{"compound": "cadmium telluride", "method": "PBEsol", "shear modulus (Hill average) [GPa]": 13.89, "Young's modulus (Hill average) [GPa]": 37.49, "elastic constant C11 [GPa]": 52.61, "elastic constant C12 [GPa]": 35.92, "elastic constant C44 [GPa]": 19.55, "Poisson's ratio (Hill average)": 0.349, "observed": "shear modulus 14.2 GPa, Young's modulus 36.5 GPa, C11 53.8 GPa (zinc blende, 298 K), C12 37.4 GPa (zinc blende, 298 K), C44 19.9 GPa (cubic, single crystal), Poisson's ratio 0.41 (zincblende)"}
{"compound": "ordered Sn0.75Si0.25C", "space_group": "P-43m", "method": "PBE0", "calculated widest gap near the Fermi level [eV]": 3.144, "calculated gap between filled and empty levels [eV]": 3.144}
{"compound": "α-cristobalite SiO2", "space_group": "P43212", "method": "non-SCC DFTB (tight binding)", "volume [Å³/atom]": 13.5, "observed": "volume 14.11 Å³/atom (10 K, diffraction)"}
{"compound": "Pt3NiSi4", "space_group": "Pm", "system": "Al substituting for Si (next to 2 Ni and 4 Pt), 1 in 16", "method": "r2SCAN", "remark": "doubtful: it includes the strain energy of another functional's geometry", "substitution energy [eV]": -0.86}
{"compound": "HfScGaAl", "space_group": "Imma", "method": "MACE-MPA-0 (machine-learned potential)", "energy of formation [eV/atom]": -0.42}
{"compound": "Cs4H4Se3SO16", "space_group": "P1", "method": "PBEsol", "energy of mixing from CsHSO4 and CsHSeO4 in the P21/c structure [meV/atom]": 0.884}
{"compound": "NaZnAs", "space_group": "P4/nmm", "system": "neutral Zn interstitial, 24-atom cell, from the pure elements", "method": "LDA", "remark": "doubtful: it includes the strain energy of another functional's geometry", "defect formation energy [eV]": 1.95}
{"compound": "willemite-II silicon nitride", "system": "substitutional carbon on the nitrogen site, substitution level 1/16", "method": "PBE+D3", "remark": "doubtful: it includes the strain energy of another functional's geometry", "substitution energy [eV]": 2.98}